Computed values

formula	space group	system	theory	remark	result	measured
KAg₃SnSe₄	No. 215	-	r2SCAN+D3(BJ)-ATM	-	volume 31.4 Å³/atom	-
ZrCu2Si2	I4/mmm	-	DFT (LDA)	-	theoretical band gap 0.00 eV	-
Li₃Au₃H₄F₂	No. 8	-	DFT (r2SCAN)	without LO-TO splitting	top optical phonon 2209 cm-1	-
Si₃C	No. 160	-	DFT (PBEsol)	-	resistivity times mean free path, ρλ (in the basal plane) 13.60 10⁻¹⁶ Ω m²; resistivity times mean free path, ρλ (along c) 17.05 10⁻¹⁶ Ω m²	-
NaAlTe₂	No. 122	at the lattice parameters of AgAlTe₂	DFT (PBEsol)	-	lowest optical phonon at the zone centre (negative if imaginary) -36.69 cm⁻¹	-
Al6GaP4As3	R3m	-	SevenNet-l3i5 (machine-learned potential)	without LO-TO splitting	top optical phonon 420 cm-1	-
NbMoSSe₃	No. 156	-	r2SCAN-L	doubtful: it includes the strain energy of another functional's geometry	energy of formation -0.86 eV/atom	-
MgSc₂Pd₃	No. 123	-	mBEEF	-	volume 17.2 Å³/atom	-
Ca₄NAsTe	No. 63	-	SOGGA11	-	mean electron mass 0.32 m_e	-
D022 VPd3	I4/mmm	-	DFT (LDA)	-	volume 13.7 Å³/atom	volume 14.34 Å³/atom (diffraction)
CsRbKAt₃	No. 12	-	optB88-vdW	-	energy of formation -1.62 eV/atom	-
InGa3N3As	Cm	-	DFT (r2SCAN)	without LO-TO splitting	top optical phonon 561 cm-1	-
GeSiCSn	No. 9	external pressure of 10 GPa	HISS	-	volume 16.2 Å³/atom	-
MgB₂C₂	No. 58	-	AM05	-	volume 9.2 Å³/atom	-
In2Ga2SbAs3	C2	-	optB88-vdW	doubtful: it includes the strain energy of another functional's geometry	energy of formation -0.21 eV/atom	-
A15 Nb₃Ge	-	+0.75% strain applied along the [110] axis	DFT (r2SCAN)	-	density 8.540 g/cm³; mean distance to the nearest neighbour 2.636 Å; longest distance from Ge to its first shell of neighbours 2.893 Å; mean transverse strain -0.281 %	unstrained Nb3Ge (β-W type, Pm-3n): density 8.47 g/cm³ (X-ray density)
Tl4CuAg3S4	I-42m	-	r2SCAN+rVV10	-	volume 22.5 Å³/atom	-
Ga₃Al₂P₂Sb₃	No. 160	+6.75% [11-20]/[1-100] shear strain	DFT (r2SCAN)	without LO-TO splitting	top optical phonon 422 cm-1	-
BaMgSn2Te4	P2/m	-	PET-OMAD-S (machine-learned potential)	without LO-TO splitting	top optical phonon 150 cm-1	-
K₂ZnO₂	No. 139	-	DFT (r2SCAN)	-	energy of formation -1.46 eV/atom	-
YNbO₄	No. 12	-	MACE-MPA-0 (machine-learned potential)	-	energy relative to the I41/a structure 71.69 meV/atom	-
CsBiF₄	No. 123	-	DFT (r2SCAN)	-	mean electron mass 0.51 m_e	-
BaLa₂Pt	No. 160	-	BLYP	-	density of states within about 0.2 eV of the Fermi level 1.447 states/eV per atom; mean Fermi velocity 1.758 10⁵ m/s	-
InGa₄AlSb₆	No. 156	-1.5% strain applied along the [11-20] axis	MACE-MPA-0 (machine-learned potential)	-	volume 30.6 Å³/atom	-
Ca2Au2Ag2SiGe3	C2	-	DFT (LDA)	-	density of states within about 0.4 eV of the Fermi level 0.302 states/eV per atom	-
CuHg₂GaTe₄	No. 121	-	DFT (r2SCAN)	-	volume 31.2 Å³/atom	-
InB₅P₃Sb₃	No. 156	-	DFT (LDA)	-	volume 16.3 Å³/atom	-
AuSiAs	R3m	+3% uniaxial strain along [11-20]	optB88-vdW	-	energy relative to the unstrained cell 5.621 meV/atom; uniaxial stress, positive in tension 2.497 GPa	-
SrIr₃B₂	No. 191	-	DFT (LDA)	-	energy of formation -0.58 eV/atom	-
W₂RuNi	No. 25	-	RPA@r2SCAN	-	energy of formation 0.09 eV/atom	-
Pd4GeSi	P4mm	-	DFT (r2SCAN)	-	resistivity from phonons at 300 K (in the basal plane) 25.49 μΩ cm; resistivity from phonons at 300 K (along c) 31.56 μΩ cm; electron-phonon coupling constant λ 0.265; electrons' mean free path at 300 K 12.41 nm	-
ScO₂	No. 12	+1.5% strain applied along the [100] axis	MGGAC	-	theoretical smallest direct gap 4.365 eV	-